Q: What does DFT-r2SCAN give for dysprosium aluminum sulfide (Dy$_9$Al$_5$S$_{21}$) (space group #146)?
A: The G is 38 GPa and the elastic modulus (E) is 97 GPa.

Task: estimate the DFT-r2SCAN result for the Ni-Ga-Al compound Ni$_2$GaAl$_2$ (space group #164).
Answer: incompressibility 147 GPa

Q: What does r²SCAN+rVV10 give for chalcopyrite CuTlS$_2$?
A: The magnetization M is 0.00 μB per atom.

Task: estimate the r²SCANh result for smirnite (Bi$_2$O$_5$Te).
Answer: calculated E$_{gap}$ 3.39 eV
When it is measured, the band gap is 3.21 eV.

Q: What does strained cells' levels (r²SCAN, without spin-orbit coupling) give for NbTe$_4$Br (space group #15)?
A: The conduction-band deformation potential is 2.1 eV.

Task: estimate the HSE06+D3 result for Hg$_5$Te$_4$S (space group #160).
Answer: mass density 8.10 g cm⁻³ and formation energy with respect to competing phases 29 meV per atom

Task: estimate the DFT-r2SCAN result for indium germanide (In$_5$Ge) (space group #65).
Answer: mass density 7.03 g cm⁻³, atomization energy per atom 2.54 eV atom⁻¹ and electronic DOS g(E$_F$) 0.44 per eV per atom

Task: estimate the r²SCAN+rVV10 result for lanthanum gallium oxide (La$_3$GaO) (space group #221).
Answer: G 40 GPa and elastic modulus (E) 102 GPa

Task: estimate the DFT-r2SCAN result for the Ca-Ni-Al compound CaNi$_2$Al (space group #194).
Answer: phonon-limited resistivity at room temperature along the most conductive direction (r2SCAN, with any spin-orbit correction) 8.10 uOhm cm

Q: What does DFT-r2SCAN give for Mn8Ge (space group Fmmm)?
A: The V/N is 14.8 Å^3/atom.

Task: estimate the r²SCAN, intrinsic part, bands filled at 300 K result for Y3Pd3Ga8 (space group Immm).
Answer: r²SCAN intrinsic SHC for a spin current polarized along its flow direction 64 ħ/e S/cm and σ$_{SH}$ (r2SCAN) -17 ħ/e S/cm

Q: What does r²SCAN, from the optical spectrum give for potassium tin antimonide (K$_2$SnSb) (space group #57) (wavelength: 633, thickness: 10)?
A: The ħω_p (Drude) is 2.19 eV.

Task: estimate the DFT-r2SCAN result for the Li-Zn-Ga compound LiZn$_3$Ga (space group #11).
Answer: magnetization M 0.00 μB per atom

Q: What does r²SCAN+U give for titanium oxide (Ti$_4$O$_5$) (space group #87)?
A: The G is 100 GPa and the elastic modulus (E) is 253 GPa.

Task: estimate the DFT-HSE06 result for sodium orthotantalate (Na$_3$TaO$_4$) (space group #218).
Answer: E$_{form}$ -2.25 eV atom⁻¹

Q: What does r²SCAN, with independent particles give for the Li-Gd-Sn compound LiGdSn$_2$ (space group #63)?
A: The 365 nm k value of the film is 2.99 and the film RI at 365 nm is 2.57.